{"formula": "Ba2AuInO4", "sg": "P4/mmm", "xc": "HSE06", "ε∞": 4.14, "index of refraction": 2.04, "birefringence": 0.109, "optical reflectivity at photon energies below Eg": 0.116, "electronic polarizability volume [Å³ per formula unit]": 18.0}
{"formula": "Pr2NCl3", "sg": "#72", "xc": "r²SCAN", "remark": "has imaginary modes", "ε∞": 4.15, "index of refraction": 2.04, "birefringence": 0.113, "optical reflectivity at photon energies below Eg": 0.117, "electronic polarizability volume [Å³ per formula unit]": 17.8, "highest infrared-active longitudinal optical mode frequency [cm^-1]": 566}
{"formula": "iron chromium sulfide (FeCr2S4)", "sg": "#12", "xc": "HSE06", "ε∞": 8.90, "index of refraction": 2.98, "birefringence": 0.227, "optical reflectivity at photon energies below Eg": 0.248, "electronic polarizability volume [Å³ per formula unit]": 20.4, "expt.": "FeCr2S4 (cubic spinel, Fd-3m): electronic permittivity 11.5 (single crystal, fit to infrared reflectivity)"}
{"formula": "B-type AlP3O9", "sg": "P21/c", "xc": "r²SCAN", "ε∞": 2.21, "ionic dielectric constant ε_ion": 2.08, "index of refraction": 1.49, "birefringence": 0.020, "optical reflectivity at photon energies below Eg": 0.038, "electronic polarizability volume [Å³ per formula unit]": 12.5, "expt.": "AlP3O9 (amorphous): refractive index 1.531 (at 546.1 nm)"}
{"formula": "gadolinium copper sulfide (GdCuS2)", "sg": "#14", "xc": "r²SCAN and HSE06", "ε∞": 7.57, "ionic dielectric constant ε_ion": 9.89, "index of refraction": 2.75, "birefringence": 0.091, "optical reflectivity at photon energies below Eg": 0.218, "electronic polarizability volume [Å³ per formula unit]": 12.4}
{"formula": "InBa3Se4Cl", "sg": "#140", "xc": "r²SCAN and r²SCAN+rVV10", "ε∞": 5.20, "index of refraction": 2.28, "birefringence": 0.102, "optical reflectivity at photon energies below Eg": 0.152, "electronic polarizability volume [Å³ per formula unit]": 38.3, "highest infrared-active longitudinal optical mode frequency [cm^-1]": 263}
{"formula": "Cu2La2O2TeSe", "sg": "#99", "xc": "r²SCAN", "ε∞": 7.58, "ionic dielectric constant ε_ion": 12.0, "index of refraction": 2.75, "birefringence": 0.209, "optical reflectivity at photon energies below Eg": 0.218, "electronic polarizability volume [Å³ per formula unit]": 25.3}
{"formula": "yttrium manganese fluoride (Y2MnF8)", "sg": "#12", "xc": "r²SCAN+U and HSE06", "ε∞": 2.48, "ionic dielectric constant ε_ion": 10.1, "index of refraction": 1.58, "birefringence": 0.050, "optical reflectivity at photon energies below Eg": 0.050, "electronic polarizability volume [Å³ per formula unit]": 10.2}
{"formula": "Ru-Ga compound RuGa2", "sg": "#70", "xc": "r²SCAN", "ε∞": 24.9, "ionic dielectric constant ε_ion": 38.0, "index of refraction": 4.99, "birefringence": 0.508, "optical reflectivity at photon energies below Eg": 0.444, "electronic polarizability volume [Å³ per formula unit]": 8.91}
{"formula": "Ga5As3S3", "sg": "#25", "xc": "HSE06", "ε∞": 7.48, "index of refraction": 2.74, "birefringence": 0.111, "optical reflectivity at photon energies below Eg": 0.216, "electronic polarizability volume [Å³ per formula unit]": 41.0}
{"formula": "PdGeF6", "sg": "#148", "xc": "HSE06", "ε∞": 2.44, "index of refraction": 1.56, "birefringence": 0.025, "optical reflectivity at photon energies below Eg": 0.048, "electronic polarizability volume [Å³ per formula unit]": 7.73}
{"formula": "Sn2Mg2As3P", "sg": "#5", "xc": "r²SCAN and r²SCAN+rVV10", "ε∞": 9.22, "ionic dielectric constant ε_ion": 2.41, "index of refraction": 3.04, "birefringence": 0.118, "optical reflectivity at photon energies below Eg": 0.255, "electronic polarizability volume [Å³ per formula unit]": 37.3}
{"formula": "proustite (Ag3AsS3)", "xc": "HSE06", "ε∞": 6.80, "index of refraction": 2.61, "birefringence": 0.245, "optical reflectivity at photon energies below Eg": 0.199, "electronic polarizability volume [Å³ per formula unit]": 23.9, "expt.": "electronic permittivity 7.45 (proustite, in the basal plane, 295 K), refractive index 2.98 (single crystal, at 633 nm, light polarisation listed as parallel, [001] acoustic wave), size of the birefringence 0.295 (proustite, at 589 nm)"}
{"formula": "yttrium copper scandium sulfide (YCuSc4S8)", "sg": "#160", "xc": "HSE06", "ε∞": 6.12, "index of refraction": 2.47, "birefringence": 0.019, "optical reflectivity at photon energies below Eg": 0.180, "electronic polarizability volume [Å³ per formula unit]": 46.0}
{"formula": "LiPr2OsO6", "sg": "P21/c", "xc": "r²SCAN and HSE06", "ε∞": 4.68, "ionic dielectric constant ε_ion": 13.9, "index of refraction": 2.16, "birefringence": 0.052, "optical reflectivity at photon energies below Eg": 0.135, "electronic polarizability volume [Å³ per formula unit]": 16.2}
{"formula": "magnesium gallium sulfide (Mg2Ga2S5)", "sg": "#164", "xc": "HSE06", "ε∞": 5.04, "index of refraction": 2.24, "birefringence": 0.058, "optical reflectivity at photon energies below Eg": 0.147, "electronic polarizability volume [Å³ per formula unit]": 24.6}
{"formula": "Fe(H2PO4)2·2H2O", "sg": "#14", "xc": "r²SCAN+U+rVV10 and HSE06", "ε∞": 2.45, "ionic dielectric constant ε_ion": 2.86, "index of refraction": 1.56, "birefringence": 0.070, "optical reflectivity at photon energies below Eg": 0.048, "electronic polarizability volume [Å³ per formula unit]": 14.6}
{"formula": "GaTaP2O12S", "sg": "#9", "xc": "HSE06", "ε∞": 2.77, "index of refraction": 1.66, "birefringence": 0.033, "optical reflectivity at photon energies below Eg": 0.062, "electronic polarizability volume [Å³ per formula unit]": 20.3}
{"formula": "sodium lithium antimonide (NaLi2Sb)", "sg": "#225", "xc": "r²SCAN", "ε∞": 7.76, "ionic dielectric constant ε_ion": 7.52, "index of refraction": 2.79, "birefringence": 0.000, "optical reflectivity at photon energies below Eg": 0.222, "electronic polarizability volume [Å³ per formula unit]": 13.0}
{"formula": "Ca2MgMnSe4", "sg": "P2/m", "xc": "r²SCAN and PBEsol+U", "ε∞": 6.64, "ionic dielectric constant ε_ion": 9.37, "index of refraction": 2.58, "birefringence": 0.009, "optical reflectivity at photon energies below Eg": 0.194, "electronic polarizability volume [Å³ per formula unit]": 28.8}
{"formula": "CuN2F2", "sg": "C2/m", "xc": "HSE06", "ε∞": 2.11, "index of refraction": 1.45, "birefringence": 0.080, "optical reflectivity at photon energies below Eg": 0.034, "electronic polarizability volume [Å³ per formula unit]": 4.43}
{"formula": "C10H8Cl2MnN2", "sg": "#50", "xc": "r²SCAN+rVV10 and HSE06", "ε∞": 3.09, "ionic dielectric constant ε_ion": 1.35, "index of refraction": 1.76, "birefringence": 0.329, "optical reflectivity at photon energies below Eg": 0.075, "electronic polarizability volume [Å³ per formula unit]": 24.5}
{"formula": "Ag3PSe4", "sg": "P-43n", "xc": "HSE06", "ε∞": 7.33, "index of refraction": 2.71, "birefringence": 0.000, "optical reflectivity at photon energies below Eg": 0.212, "electronic polarizability volume [Å³ per formula unit]": 31.0}
{"formula": "magnesium cobalt tin oxide (MgCoSnO4)", "sg": "#74", "xc": "r²SCAN+U and HSE06", "ε∞": 3.50, "ionic dielectric constant ε_ion": 5.15, "index of refraction": 1.87, "birefringence": 0.073, "optical reflectivity at photon energies below Eg": 0.092, "electronic polarizability volume [Å³ per formula unit]": 8.87}
{"formula": "infinite-layer CuCaO2", "xc": "HSE06", "ε∞": 4.92, "index of refraction": 2.22, "birefringence": 0.430, "optical reflectivity at photon energies below Eg": 0.143, "electronic polarizability volume [Å³ per formula unit]": 6.29}
{"formula": "MnSrSbF", "sg": "#129", "xc": "HSE06", "ε∞": 6.77, "index of refraction": 2.60, "birefringence": 0.587, "optical reflectivity at photon energies below Eg": 0.198, "electronic polarizability volume [Å³ per formula unit]": 13.9}
{"formula": "SiAsSe", "sg": "#52", "xc": "HSE06", "ε∞": 7.35, "index of refraction": 2.71, "birefringence": 0.472, "optical reflectivity at photon energies below Eg": 0.213, "electronic polarizability volume [Å³ per formula unit]": 11.9}
{"formula": "Re2KO4F7", "sg": "#13", "xc": "HSE06", "ε∞": 2.50, "index of refraction": 1.58, "birefringence": 0.029, "optical reflectivity at photon energies below Eg": 0.050, "electronic polarizability volume [Å³ per formula unit]": 15.2}
{"formula": "SrFe2(P2O7)2", "sg": "P-1", "xc": "HSE06", "ε∞": 3.03, "index of refraction": 1.74, "birefringence": 0.056, "optical reflectivity at photon energies below Eg": 0.073, "electronic polarizability volume [Å³ per formula unit]": 24.8}
{"formula": "sodium molybdenum fluoride (NaMoF6)", "sg": "#12", "xc": "HSE06", "ε∞": 1.95, "index of refraction": 1.40, "birefringence": 0.007, "optical reflectivity at photon energies below Eg": 0.027, "electronic polarizability volume [Å³ per formula unit]": 7.61}
{"formula": "Cu6TaVS8", "sg": "P-4m2", "xc": "r²SCAN", "ε∞": 6.29, "ionic dielectric constant ε_ion": 0.33, "index of refraction": 2.51, "birefringence": 0.004, "optical reflectivity at photon energies below Eg": 0.185, "electronic polarizability volume [Å³ per formula unit]": 48.9}
{"formula": "PuH2CP2O6", "sg": "#12", "xc": "HSE06", "ε∞": 3.27, "index of refraction": 1.81, "birefringence": 0.146, "optical reflectivity at photon energies below Eg": 0.083, "electronic polarizability volume [Å³ per formula unit]": 14.4}